Calculated properties

## Nb2SiTe4 (P-1)
HSE06 results
calculated electronic band gap: 0.38 eV
experimental value: Nb2SiTe4 (monoclinic layered, P21/c): band gap 0.3 eV (single crystal, 77 K, ARPES)

## SrMg16Al12 (I-43m, no. 217)
r2SCAN results
calculated electronic band gap: 0.00 eV

## Sn7VO16 (Immm, no. 71)
r2SCANh results
calculated electronic band gap: 2.42 eV

## Ca35AuN12Te18 (P1, no. 1)
HSE06 results
calculated electronic band gap: 0.91 eV

## NdAgGa3 (I4mm)
r2SCAN+rVV10 results
remark: 4f levels left out
calculated electronic band gap: 0.00 eV

## molybdenum diiodide (Cmce, no. 64)
HSE06 results
calculated electronic band gap: 2.53 eV

## orthorhombic SrSnO3 (Pnma)
evGW0 results
calculated electronic band gap: 4.29 eV
experimental value: band gap 4.1 eV

## Cu2HgSiSe3S (Pmn21, no. 31)
r2SCAN+rVV10 results
calculated electronic band gap: 0.47 eV